Zr₂SnS₅Se [#156] by r2SCAN+D3(BJ) → volume 23 Å³/atom
RbInO₂ [#166], +1.5% strain applied along the [0001] axis by DFT-r2SCAN → volume 16 Å³/atom
Ti₆PdPt [#200] by SCAN+rVV10 → volume 16 Å³/atom
SrCaHf₂N₄ [#99] by PET-OMAD-S (machine-learned potential) → volume 16 Å³/atom
Be2SnGeAs4 [I-4], +2% biaxial strain in the (001) plane by mBEEF → volume 22 Å³/atom
RuCuAl₄ [#166] by revTPSS → volume 16 Å³/atom
Ca₂ZnGa [#225] by DFT-HSE06 → volume 25 Å³/atom
Pt₂PdGa [#123] by AM05 → volume 15 Å³/atom
Ti₅MoN₆ [#164] by r2SCAN+SOC → volume 10 Å³/atom
SiSn [#187] by r2SCAN-L → volume 27 Å³/atom
TiO₂(H) by DFT-r2SCAN → volume 13 Å³/atom; vs experiment: TiO2 (P42/mnm): volume = 10.38 Å³/atom (diffraction)
TiCoMo [#74] by DFT-PBEsol → volume 14 Å³/atom